Computed values

Compound & Space group & Case & Functional & Result & experimental value \\
\hline
hexagonal CdTe & - & - & GGA-PBEsol & mass per unit volume 5.798 g cm⁻³; average distance from each atom to its closest neighbor 2.815 angstrom; lattice parameter a 4.592 angstrom; c 7.530 angstrom; Te-site bond length averaged over the 4 nearest neighbours 2.816 angstrom & density 5.9 g/cm³ (wurtzite, 300 K), a = 4.57, c = 7.47 Å (hexagonal) \\
hexagonal-diamond Ge & P63/mmc & - & GGA-PBEsol & mass per unit volume 5.285 g cm⁻³; average distance from each atom to its closest neighbor 2.453 angstrom; lattice parameter a 4.000 angstrom; c 6.588 angstrom; shortest Ge–X distance (X any atom) 2.453 angstrom & Ge (P63/mmc): a = 3.986, c = 6.577 Å (nanostructure, synchrotron X-ray diffraction); Ge (fcc, Fd-3m): density 5.32 g/cm³ (293 K) \\
cubic Cs3Sb & Fm-3m, cubic & -3% uniaxial deformation along [110] & GGA-PBE & mass per unit volume 4.298 g cm⁻³; average distance from each atom to its closest neighbor 4.004 angstrom; shortest Cs nearest-neighbour distance 4.001 angstrom; longest Cs bond length in the first coordination shell 4.059 angstrom; average lateral strain 1.096 % & unstrained Cs3Sb (cubic, Fm-3m): density 4.4 g/cm³ \\
AgBO2 & I-42d, tetragonal & - & GGA-PBE & mass per unit volume 6.597 g cm⁻³; average distance from each atom to its closest neighbor 1.741 angstrom; lattice parameter a 4.708 angstrom; c 6.843 angstrom; Ag-site bond length averaged over the 4 nearest neighbours 2.419 angstrom & - \\
MnP-type PtGe & - & - & GGA-PBE & mass per unit volume 13.17 g cm⁻³; average distance from each atom to its closest neighbor 2.511 angstrom; lattice parameter a 5.832 angstrom; cell parameter along the b axis 3.753 angstrom; c 6.167 angstrom; Pt-site bond length averaged over the 10 nearest neighbours 2.775 angstrom & a = 5.719, b = 3.697, c = 6.084 Å (diffraction, on the paper's own axes) \\
Mg2CaSn2S5 & I4/mmm, tetragonal & - & GGA-PBE & mass per unit volume 3.648 g cm⁻³; average distance from each atom to its closest neighbor 2.657 angstrom; lattice parameter a 3.994 angstrom; c 27.76 angstrom; Ca-site bond length averaged over the 6 nearest neighbours 2.885 angstrom & - \\
cubic Laves phase HfMo2 & - & +0.5% uniaxial deformation along [110] & r²SCAN & mass per unit volume 11.44 g cm⁻³; average distance from each atom to its closest neighbor 2.818 angstrom; shortest Hf nearest-neighbour distance 3.121 angstrom; longest Hf bond length in the first coordination shell 3.275 angstrom; average lateral strain -0.168 % & unstrained HfMo2 (phase not stated): density 11.5 g/cm³ (approximate) \\
La4Hf3O12 & R-3, rhombohedral & - & GGA-PBEsol & mass per unit volume 8.421 g cm⁻³; average distance from each atom to its closest neighbor 2.124 angstrom; lattice parameter a 5.762 angstrom; c 26.40 angstrom; Hf-site bond length averaged over the 6 nearest neighbours 2.077 angstrom & - \\
GaAs & P6_3/mmc, hexagonal & - & GGA-PBE & mass per unit volume 6.046 g cm⁻³; average distance from each atom to its closest neighbor 2.709 angstrom; lattice parameter a 3.774 angstrom; c 6.441 angstrom; shortest Ga–X distance (X any atom) 2.709 angstrom & GaAs (cubic, F-43m): density 5307 kg/m³ (single crystal) \\
perovskite RbMnF3 & Pm-3m, cubic & +1% isotropic strain within the (001) plane & GGA-PBEsol & mass per unit volume 4.352 g cm⁻³; average distance from each atom to its closest neighbor 2.280 angstrom; shortest Rb nearest-neighbour distance 2.978 angstrom; longest Rb bond length in the first coordination shell 3.004 angstrom; strain along the (001) plane normal -0.766 % & unstrained RbMnF3 (Pm-3m): density 4.298 g/cm³ (single crystal, 298 K, X-ray lattice constant) \\
ordered ScIn0.5Ga0.5Se3 & P-6m2, hexagonal & - & GGA-PBEsol & mass per unit volume 4.934 g cm⁻³; average distance from each atom to its closest neighbor 2.617 angstrom; lattice parameter a 4.277 angstrom; c 15.89 angstrom; average Se-site bond length (first coordination sphere) 2.647 angstrom & - \\
Sr2TiRuO6 & P4/mmm, tetragonal & - & GGA-PBEsol & mass per unit volume 5.899 g cm⁻³; average distance from each atom to its closest neighbor 2.098 angstrom; lattice parameter a 3.884 angstrom; c 7.841 angstrom; Sr-site bond length averaged over the 12 nearest neighbours 2.755 angstrom & - \\